Calculations on Pb₃CdTe₄ (R3̄m) with PBEsol yield a shear modulus (Hill average) of 19.28 GPa, a Young's modulus (Hill average) of 50.97 GPa, an elastic constant C11 of 72.07 GPa, an elastic constant C12 of 33.71 GPa and an elastic constant C13 of 38.07 GPa.
With optB88-vdW, we obtain for h-boron nitride (P6₃/mmc) a theoretical smallest direct gap of 3.610 eV. Measurements on BN (hexagonal (h-BN), P63/mmc) find a smallest direct gap of 6.4 eV (film, 300 K, photocurrent spectroscopy).